Simulation summary

| formula | space group | case | method | remark | result | measured |
|---|---|---|---|---|---|---|
| PbCdSn2Sb4 | I-4 | -0.8% biaxial strain in the (001) plane | r2SCAN+rVV10 | - | average DOS within approximately ±0.2 eV of the Fermi level 0.324 states/eV per atom; ΔE vs. the undeformed cell 0.413 meV/atom; mean biaxial stress (tension positive) -0.219 GPa | - |
| Li2YO6I | R-3 | at 8 GPa | GGA-PBEsol | - | lowest Γ-point phonon frequency excluding acoustic modes (imaginary reported as negative) 162.3 cm^-1; one-third of the trace of the high-frequency dielectric tensor 3.732; directionally averaged long-wavelength refractive index 1.932; birefringence (n_e − n_o) 0.029 | - |
| TaRuRh2 | P4/mmm | - | GGA-PBEsol | - | atomic volume 14.2 A^3/atom | - |
| Hf2TiS2Se4 | P-3m1 | - | r2SCAN+D3(BJ) | doubtful: the gap is so narrow that the bands may be crossed or inverted | calculated E_g (direct) 0.049 eV | - |
| ordered Ba0.5Sr0.5ZnGe | P-3m1, No. 164 | - | r²SCAN | - | density ρ 5.334 g/cm^3; average distance from each atom to its closest neighbor 2.833 angstrom; cell length a 4.379 angstrom; lattice parameter c 9.392 angstrom; mean Sr-site bond distance (CN = 12) 3.374 angstrom | - |
| Nb2Pt3 | I4/mmm, No. 139 | cell parameters taken from Hf2Pt3 | SCAN+rVV10 | - | average DOS within approximately ±0.2 eV of the Fermi level 0.863 states/eV per atom | - |
| Cu2ZnGeS3Te | Cm, No. 8 | under +3% shear between [001] and [010] | HSE | - | calculated bandgap 1.21 eV | - |
| NaGaSn | P63/mmc, No. 194 | - | HSE | - | calculated E_g (direct) 0.693 eV | - |
| In2S3 | R-3c | at 4 GPa | r²SCAN | - | atomic volume 21.3 A^3/atom | In2S3 (R-3c) at ambient pressure: volume 21.83 Å³/atom (diffraction) |
| MgScPtRh | F-43m | - | GGA-PBEsol | doubtful | average DOS within approximately ±0.2 eV of the Fermi level 0.435 states/eV per atom | - |
| CaPdO3 | Cmcm, No. 63 | - | LDA | - | direction-averaged hole mass m_h (harmonic mean) 2.033 m_0 | - |
| Al2BSb3 | I-4m2, No. 119 | - | r²SCAN | - | atomic volume 25.6 A^3/atom | - |